Crystal; Symmetry; System; experiment; Method; Remark; Result
Pb2 S1 Se1; No. 123; +3% [001] uniaxial strain; -; TPSS; -; volume 28.8 Å³/atom
Cd4 S3 Te1; No. 156; ε_biax = -2.4% in the (0001) plane; -; r2SCAN meta-GGA; -; volume 27.0 Å³/atom
YIn3; Pm-3m; on the lattice of YTl3; -; DFT-LDA; -; "Poisson's ratio (Hill average) 0.290; longitudinal speed of sound in a polycrystal 3.330 km/s; transverse speed of sound in a polycrystal 1.810 km/s; elastic Debye temperature 206.5 K"
vacancy-ordered double perovskite Cs2SnCl6; -; -; refractive index 1.672 (powder, at 589 nm, grain immersion in white light); DFT (PBE); -; "lowest optical phonon at the zone centre (negative if imaginary) 37.84 cm⁻¹; mean electronic relative permittivity 2.699; long-wavelength refractive index (mean over directions) 1.643; birefringence (extraordinary less ordinary index) 0.000"
zinc blende ZnS; No. 216; -; volume 19.84 Å³/atom (diffraction); r2SCAN+D3(BJ)+SOC; -; volume 19.3 Å³/atom
O9 Pb3 Sn1 Ti2; No. 123; at p = 12 GPa; -; DFT (PBEsol); doubtful; hole mass (harmonic mean over directions) 0.430 m_e
Mg1 Mn1 Te2; No. 115; -; -; DFT (PBE); -; largest spin moment on one atom 4.167 μB
B2 NbRu; Pm-3m; -; volume 16.14 Å³/atom (diffraction); optB86b-vdW; -; volume 15.8 Å³/atom
Al3 As7 Ga4; No. 160; -; -; rSCAN; -; calculated smallest direct gap 1.325 eV
Re1 S4 W1; -; two-dimensional crystal; -; PET-OMat-S (machine-learned potential); -; formation energy -0.61 eV/atom
Ga1 O4 P1; No. 82; +3.6% [110] uniaxial strain; unstrained Ga1 O4 P1 (P3121): volume 12.74 Å³/atom (293 K, diffraction); MACE-MPA-0 (machine-learned potential); -; volume 16.4 Å³/atom
Au1 Bi1 Cu2; No. 216; -; -; PET-MAD-S 1.6 (machine-learned potential); -; lowest optical phonon at the zone centre (negative if imaginary) 47.12 cm⁻¹
N8 Si5 Sn1; No. 6; -; -; GFN1-xTB (tight binding); -; lowest optical phonon at the zone centre (negative if imaginary) 94.14 cm⁻¹
In5BN4P2; P3m1; -; -; DFT (PBEsol); -; "lattice constant a 3.544 Å; lattice constant c 18.05 Å; density 5.945 g/cm³; mean distance to the nearest neighbour 2.075 Å; shortest distance from N to its first shell of neighbours 1.543 Å; longest distance from N to its first shell of neighbours 2.184 Å"
Ge1 Pt2 Ru2 Si3; No. 6; ε_biax = -1.5% in the (001) plane; -; r2SCAN meta-GGA; -; "longest distance from Si to its first shell of neighbours 2.726 Å; strain normal to the (001) plane 1.322 %"
Cd2 S1 Se1; No. 31; +2.4% [100]/[010] shear strain; -; DFT-LDA; -; "mean distance to the nearest neighbour 2.513 Å; shortest distance from Se to its first shell of neighbours 2.578 Å; longest distance from Se to its first shell of neighbours 2.598 Å"